Computed values

formula & symmetry & system & expt. & method & result \\
\hline
Rb2YScSe4 & P2/m & - & - & r2SCAN + spin-orbit coupling & valence-band spin splitting Δ$_{v}$ 0.00 meV; k-linear spin-splitting coefficient of the valence band 0.00 eV Å; energy separation of the spin-split conduction bands 0.00 meV; linear spin-splitting coefficient of the conduction band 0.00 eV Å \\
sodium osmium chloride (NaOsCl$_{6}$) & P4$_{2}$/m, #84 & - & - & r2SCAN+rVV10 & calculated E$_{gap}$ 1.3 eV \\
Ba$_{2}$Pt$_{5}$Cu$_{5}$ intermetallic & Pmmm, #47 & - & - & DFT (r2SCAN) & bare Drude plasma energy 3.68 eV; lowest of the three principal unscreened plasma energies 3.27 eV; lowest-energy plasmon 22.01 eV; solar absorptance at zero transmittance 45 %; visible light transmission (VLT) through a 10 nm film 19 %; width of the hyperbolic region 0.00 eV \\
potassium lithium molybdenum chloride (KLiMoCl$_{6}$) & Cc, #9 & - & - & r2SCAN+U+rVV10 & magnetic moment at the Mo site 1.44 Bohr magnetons \\
cesium cerium actinium oxide (Cs$_{3}$CeAc$_{2}$O$_{6}$) & C2/m, #12 & - & - & r2SCAN+U & formation enthalpy -2.8 eV atom⁻¹ \\
SrMg2CrN4 & Pmn21 & - & - & DFT (r2SCAN) & magnitude of the Mg quadrupole coupling constant 5.51 MHz; highest NQR transition frequency for Mg 1.60 MHz; V$_{zz}$(Cr) -2.90 ×10²¹ V/m²; (V$_{xx}$ − V$_{yy}$)/V$_{zz}$ at the Cr site 0.03; magnitude of the Cr quadrupole coupling constant 10.5 MHz; highest NQR transition frequency for Cr 5.26 MHz \\
EuCuSF & P4/nmm, #129 & - & - & DFT (r2SCAN) & S 3p electron count per atom (filled states) 4.8; centroid of the occupied S 3p PDOS (E$_{VBM}$ = 0) -5.37 eV; F 2p electron count per atom (filled states) 5.5; centroid of the occupied F 2p PDOS (E$_{VBM}$ = 0) -7.51 eV \\
Nb2S3 & P21/m & - & - & DFT (r2SCAN) & Nb 4d electron count per atom (filled states) 4.1; DOS-weighted average of E − E$_{F}$ over occupied Nb 4d states -3.22 eV; S 3p electron count per atom (filled states) 4.4; DOS-weighted average of E − E$_{F}$ over occupied S 3p states -4.23 eV \\
Tb$_{4}$RhIn intermetallic & F-43m, #216 & - & - & DFT (r2SCAN) & bare Drude plasma energy 1.39 eV; lowest-energy plasmon 12.56 eV; solar absorptance at zero transmittance 43 %; visible light transmission (VLT) through a 10 nm film 23 %; absorptive part ε$_{2}$ of the interband dielectric function averaged from 800 to 2500 nm 43 \\
RbLu(SeO$_{4}$)$_{2}$ & C2/m, #12 & - & - & hybrid DFT (HSE06) & calculated E$_{gap}$ 6.0 eV \\
Cd$_{2}$PoSe & P-4m2, #115 & - & - & hybrid DFT (HSE06) & calculated E$_{gap}$ 0.5 eV \\
Sr$_{2}$In$_{5}$Sn$_{4}$ intermetallic & C2/m, #12 & 119Sn Mössbauer spectrum & - & DFT (r2SCAN) & average isomer shift relative to CaSnO$_{3}$ or SnO$_{2}$ 2.33 mm/s \\
SrCeEuNbO$_{6}$ & P-1, #2 & - & - & r2SCAN+U & formation enthalpy -3.4 eV atom⁻¹ \\
MgAg$_{2}$Zn intermetallic & Imm2, #44 & - & - & DFT (r2SCAN) & Ag 4d projected DOS at the Fermi level (states/eV per Ag atom) 0.024; Zn 3d projected DOS at the Fermi level (states/eV per Zn atom) 0.004 \\
BaAu$_{2}$Al$_{2}$ intermetallic & I4/mmm, #139 & - & - & DFT (r2SCAN) & worst-axis resistivity scaling figure of merit ρ$_{0}$ × λ 28.2 ×10⁻¹⁶ Ω m² \\
NiPtTe2 & P3m1 & - & - & r2SCAN+rVV10 & Ni 3d electron count per atom (filled states) 8.9; DOS-weighted average of E − E$_{F}$ over occupied Ni 3d states -2.03 eV; Pt 5d electron count per atom (filled states) 8.9; DOS-weighted average of E − E$_{F}$ over occupied Pt 5d states -3.62 eV; Te 5s electron count per atom (filled states) 1.9; DOS-weighted average of E − E$_{F}$ over occupied Te 5s states -11.85 eV \\
manganese aluminum carbide (Mn$_{2}$AlC) & R3m, #160 & - & - & DFT (r2SCAN) & ⟨V$_{Bader}$⟩(Mn) 11.3 Å^3; ⟨V$_{Bader}$⟩(Al) 13.3 Å^3; ⟨V$_{Bader}$⟩(C) 9.1 Å^3 \\
potassium americium fluoride (K$_{2}$AmF$_{7}$) & C2/c, #15 & - & - & DFT (r2SCAN) & ⟨V$_{Bader}$⟩(K) 19.0 Å^3; ⟨V$_{Bader}$⟩(Am) 12.9 Å^3; ⟨V$_{Bader}$⟩(F) 13.9 Å^3 \\
BaTaSbO$_{6}$ & P-31c, #163 & - & - & DFT (r2SCAN) & Bader partial charge averaged over Ba sites 1.72 e; Bader partial charge averaged over Ta sites 3.01 e; Bader partial charge averaged over Sb sites 3.06 e; Bader partial charge averaged over O sites -1.30 e \\
YZr2Ga6 & P6/mmm & - & - & DFT (r2SCAN) & bare Drude plasma energy 3.66 eV; lowest of the three principal unscreened plasma energies 2.89 eV; lowest-energy plasmon 14.94 eV; solar absorptance at zero transmittance 47 %; visible light transmission (VLT) through a 10 nm film 23 %; width of the hyperbolic region 0.00 eV \\
monoclinic Y₄SiSbTe₂ & #10 & - & - & r2SCAN+rVV10 & width of the hyperbolic region 0.00 eV; absorptive part ε$_{2}$ of the interband dielectric function averaged from 800 to 2500 nm 2.3 \\
tantalum sulfide (Ta$_{3}$S$_{4}$) & P6$_{3}$/m, #176 & - & - & DFT (r2SCAN) & elastic constant C$_{11}$ 148 GPa; elastic constant C$_{12}$ 48.5 GPa; elastic constant C$_{13}$ 90.6 GPa; elastic constant C$_{33}$ 215 GPa; elastic constant C$_{44}$ 77.7 GPa \\
manganese gold telluride (MnAuTe$_{4}$) & P2/m, #10 & - & - & r2SCAN+rVV10 & Au–Te nearest-neighbor distance 2.70 angstrom; Mn–Te nearest-neighbor distance 2.80 angstrom; Te–Te nearest-neighbor distance 2.81 angstrom \\
MnRu$_{3}$ intermetallic & Pmmn, #59 & - & - & DFT (r2SCAN) & Mn 3d projected DOS at the Fermi level (states/eV per Mn atom) 0.53; Ru 4d projected DOS at the Fermi level (states/eV per Ru atom) 0.77 \\
sodium tin selenide (Na$_{2}$SnSe$_{3}$) & P2$_{1}$/c, #14 & - & - & r2SCAN+rVV10 & electron DOS effective mass 0.34 m0; effective density of states in the conduction band at 300 K 4.9e+18 cm^-3; energy difference between the first and second conduction bands 0.31 eV; hole mass 0.98 m0; hole DOS mass m$_{dh}$ 1.1 m0; effective DOS N$_{v}$ (T = 300 K) 3e+19 cm^-3 \\
TlCuPaTe4 & P21/m & - & - & hybrid DFT (HSE06) & calculated E$_{gap}$ 0.0 eV \\
Rh4B3 & R-3m & - & - & DFT (r2SCAN) & Rh–B nearest-neighbor distance 2.08 angstrom \\
Ti$_{3}$MnCo$_{4}$ intermetallic & R-3m, #166 & - & - & DFT (r2SCAN) & cell volume per atom 13 Å³ per atom \\
Sn$_{3}$PS$_{4}$Cl$_{3}$ & R3, #146 & - & - & r2SCAN+rVV10 & Cl 3p electron count per atom (filled states) 5.4; centroid of the occupied Cl 3p PDOS (E$_{VBM}$ = 0) -2.54 eV \\
Ca$_{5}$C$_{2}$Se & Cm, #8 & - & - & DFT (r2SCAN) & Bader partial charge averaged over Ca sites 0.78 e; Bader partial charge averaged over C sites -0.93 e; Bader partial charge averaged over Se sites -1.55 e \\
gadolinium boride (GdB$_{4}$) & P4/mbm, #127 & - & ordered moment = 7.14 μB (for Gd, give or take 0.17, at 2.2 K, by spherical neutron polarimetry, on a single crystal) & DFT (r2SCAN) & maximum sphere-projected spin moment 6.99 Bohr magnetons; energy of the lowest competing magnetic order relative to the lowest altermagnetic order -11 meV per magnetic atom \\
potassium lithium cadmium fluoride (K$_{2}$Li$_{2}$CdF$_{6}$) & C2/m, #12 & - & - & hybrid DFT (HSE06) & calculated E$_{gap}$ 7.0 eV \\